Simulation summary

half-Heusler ErPdBi by PBE+D3 -> unit-cell parameter a 6.603 angstrom; vs measured: a = 6.595 Å (300 K, powder X-ray diffraction)
Na2Ti2Sb2O (space group I4/mmm) by HSE06 -> unit-cell parameter a 4.198 angstrom, c-axis lattice parameter 16.432 angstrom; vs measured: a = 4.144, c = 16.561 Å (anti-K2NiF4 type)